Q: What does r2SCAN shifted to the HSE06 gap give for CdGaTaO5 [C2/c, monoclinic]?
A: The n at 589 nm along the indicatrix axis 5° from the crystallographic c axis is 2.05, the refractive index along the b axis at 589 nm is 2.05 and the refractive index at 589 nm nearly normal to the bc plane is 2.10.

Task: estimate the r2SCAN shifted to the HSE06 gap result for RbPdAlF6 [Pnma].
Answer: refractive index n along [100] at λ = 589 nm 1.54, refractive index along the b axis at 589 nm 1.50 and n (E ∥ c, λ = 589 nm) 1.50

Q: What does r2SCAN+rVV10 shifted to the HSE06 gap give for C8H8Cu3I3N6S [P-1]?
A: The real part of the refractive index at 589 nm with the electric field 41° off the a axis is 1.88, the n at 589 nm along the indicatrix axis 47° from the crystallographic c axis is 2.07 and the refractive index at 589 nm for light polarized at 38° to b is 2.15.

Q: What does r2SCAN+U+rVV10 shifted to the HSE06 gap give for Li2HgMnBr6 [R3, rhombohedral]?
A: The index of refraction at 589 nm for light polarized perpendicular to the c-axis is 2.18 and the n (E ∥ c, λ = 589 nm) is 2.16.

Q: What does r2SCAN+rVV10 shifted to the HSE06 gap give for PON9 [P2_1/c, monoclinic]?
A: The n at 589 nm along the indicatrix axis 8° from the crystallographic c axis is 1.66, the refractive index at 589 nm nearly normal to the bc plane is 1.87 and the refractive index along the b axis at 589 nm is 2.00.

Q: What does r2SCAN shifted to the HSE06 gap give for BaAuF4 [I4/mcm, tetragonal]?
A: The index of refraction at 589 nm for light polarized perpendicular to the c-axis is 1.63 and the n (E ∥ c, λ = 589 nm) is 1.69.

Q: What does r2SCAN+rVV10 shifted to the HSE06 gap give for C12H24Al2F12N24Zn3 [R-3, rhombohedral]?
A: The index of refraction at 589 nm for light polarized perpendicular to the c-axis is 1.58 and the n (E ∥ c, λ = 589 nm) is 1.68.

Task: estimate the r2SCAN shifted to the HSE06 gap result for RbScCr2O8 [C2/m].
Answer: refractive index at 589 nm nearly normal to the bc plane 2.00, n at 589 nm along the indicatrix axis 7° from the crystallographic c axis 2.03 and refractive index along the b axis at 589 nm 2.03

As measured, CsCdBr3 (P63/mmc) has a refractive index of 1.76 (hexagonal, at 1000 nm) and a refractive index of 1.76 (at 1000 nm, quoted in a review table).
Q: What does r2SCAN+rVV10 shifted to the HSE06 gap give for CsCdBr3 [P63/mmc]?
A: The index of refraction at 589 nm for light polarized perpendicular to the c-axis is 1.90 and the n (E ∥ c, λ = 589 nm) is 1.91.

Task: estimate the r2SCAN+U shifted to the HSE06 gap result for Na4ZnMnO6 [C2, monoclinic].
Answer: refractive index along the b axis at 589 nm 0.38, real part of the refractive index at 589 nm with the electric field 5° off the a axis 0.38 and refractive index approximately perpendicular to (001) at a wavelength of 589 nm 0.92

Task: estimate the r2SCAN+U shifted to the HSE06 gap result for Fe2Al9Si4O24 [C2/m, monoclinic].
Answer: n at 589 nm along the indicatrix axis 43° from the crystallographic c axis 1.66, refractive index along the b axis at 589 nm 1.76 and real part of the refractive index at 589 nm with the electric field 43° off the a axis 1.82

Q: What does r2SCAN shifted to the HSE06 gap give for Cs4RbK3F8 [R-3m, rhombohedral]?
A: The index of refraction at 589 nm for light polarized perpendicular to the c-axis is 1.49 and the n (E ∥ c, λ = 589 nm) is 1.48.

Q: What does r2SCAN+U shifted to the HSE06 gap give for SrTi4O8 [P-1, triclinic]?
A: The n at 589 nm along the indicatrix axis 38° from the crystallographic c axis is 1.84, the refractive index at 589 nm for light polarized at 31° to b is 2.02 and the real part of the refractive index at 589 nm with the electric field 58° off the a axis is 2.49.

Task: estimate the r2SCAN+U shifted to the HSE06 gap result for KFeAsF6 [C2, monoclinic].
Answer: refractive index along the b axis at 589 nm 1.51, n at 589 nm along the indicatrix axis 9° from the crystallographic c axis 1.53 and refractive index at 589 nm nearly normal to the bc plane 1.59

Task: estimate the r2SCAN+U+rVV10 shifted to the HSE06 gap result for Ag2CoCl4 [I-42m, tetragonal].
Answer: index of refraction at 589 nm for light polarized perpendicular to the c-axis 1.94 and n (E ∥ c, λ = 589 nm) 1.83

Task: estimate the r2SCAN+rVV10 shifted to the HSE06 gap result for Rb2Ag2HgCl6 [R-3m].
Answer: index of refraction at 589 nm for light polarized perpendicular to the c-axis 1.95 and n (E ∥ c, λ = 589 nm) 1.84

In experiments on RbH2PO4 (I-42d), the refractive index is 1.5284 (at 347.2 nm, in the basal plane, 298 K).
Q: What does r2SCAN shifted to the HSE06 gap give for monoclinic RbH2PO4 [P2_1/m, monoclinic]?
A: The refractive index along the b axis at 589 nm is 1.50, the n at 589 nm along the indicatrix axis 9° from the crystallographic c axis is 1.52 and the refractive index at 589 nm nearly normal to the bc plane is 1.54.

Task: estimate the r2SCAN+rVV10 shifted to the HSE06 gap result for BiCmI6 [C2, monoclinic].
Answer: n(589 nm, E ⊥ ab) 2.39, refractive index n along [100] at λ = 589 nm 2.43 and refractive index along the b axis at 589 nm 2.43

Q: What does r2SCAN+rVV10 shifted to the HSE06 gap give for LaBi3O4I4 [Amm2, orthorhombic]?
A: The refractive index n along [100] at λ = 589 nm is 2.76, the refractive index along the b axis at 589 nm is 2.75 and the n (E ∥ c, λ = 589 nm) is 2.52.

Q: What does r2SCAN shifted to the HSE06 gap give for Nd3ScO6 [R-3, rhombohedral]?
A: The index of refraction at 589 nm for light polarized perpendicular to the c-axis is 2.00 and the n (E ∥ c, λ = 589 nm) is 1.99.

Q: What does r2SCAN+rVV10 shifted to the HSE06 gap give for LiTlHgF4 [P2_1/m, monoclinic]?
A: The real part of the refractive index at 589 nm with the electric field 3° off the a axis is 1.81, the refractive index along the b axis at 589 nm is 1.83 and the refractive index approximately perpendicular to (001) at a wavelength of 589 nm is 1.87.

Q: What does r2SCAN+rVV10 shifted to the HSE06 gap give for CsTmZnSe3 [Cmcm]?
A: The refractive index n along [100] at λ = 589 nm is 2.45, the refractive index along the b axis at 589 nm is 2.32 and the n (E ∥ c, λ = 589 nm) is 2.46.

Task: estimate the r2SCAN+rVV10 shifted to the HSE06 gap result for C6H8N2O2 [P-1, triclinic].
Answer: real part of the refractive index at 589 nm with the electric field 34° off the a axis 1.51, refractive index at 589 nm for light polarized at 49° to b 1.78 and n at 589 nm along the indicatrix axis 37° from the crystallographic c axis 1.99

Task: estimate the r2SCAN+U shifted to the HSE06 gap result for Na3Sc2MoO6 [C2/m, monoclinic].
Answer: n(589 nm, E ⊥ ab) 1.93, refractive index n along [100] at λ = 589 nm 2.09 and refractive index along the b axis at 589 nm 2.09